At the DFT (r2SCAN) level, the (10-10) surface of hexagonal Ti2P (P-62m) shows a work function of 3.99 eV.
At the r²SCAN+rVV10 level, the (11-20) surface of Li3Ir2In3 (R3m) shows a work function of 4.23 eV.
At the DFT (r2SCAN) level, the (1 0 0) surface of tetragonal Fe5Si2B (I4/mcm) shows a work function of 4.64 eV.
At the DFT (r2SCAN) level, the (11-20) surface of alpha-Ti (P63/mmc) shows a work function of 3.22 eV. Experimentally, Ti (P63/mmc) has a work function of 4.2 eV (photoelectric emission).
At the DFT (PBEsol) level, the (1 1 1) surface of orthorhombic PtSn4 (Ccce) shows a work function of 4.19 eV. Experiment gives PtSn4 (orthorhombic PtSn4, Ccce) a work function of 4.7 eV (film, (010) face, photoemission secondary electron cut-off).
According to DFT (r2SCAN), the (0 0 1) surface of tetragonal ZrNbSn (I4/mmm) has a work function of 3.59 eV.
According to DFT (r2SCAN), the (001) surface of NdFe2Ge2 (I4/mmm) has a work function of 2.27 eV.
At the DFT (r2SCAN) level, the (3 1 0) surface of monoclinic Zr6Co2N (C2/m) shows a work function of 3.75 eV.
At the DFT (r2SCAN) level, the (001) surface of BaSr2Ag4 (Immm) shows a work function of 2.50 eV.
According to DFT (r2SCAN), the (102) surface of Pd2CuBe (P4/mmm) has a work function of 4.75 eV.
At the DFT (r2SCAN) level, the (0 4 1) surface of orthorhombic BaLaSi2 (Cmcm) shows a work function of 2.06 eV.
At the r²SCAN+rVV10 level, the (2 1 1) surface of tetragonal Pa2Os (I4/mcm) shows a work function of 3.70 eV.